Pr2Zn3Ge6 (Cmcm): calculated and measured properties

### Volume
| source | value | notes |
|---|---|---|
| r2SCAN+rVV10 | 19.66 Å³/atom | calculated |
| r²SCAN | 19.94 Å³/atom | calculated |
| experiment | 19.79 Å³/atom | 293 K, diffraction |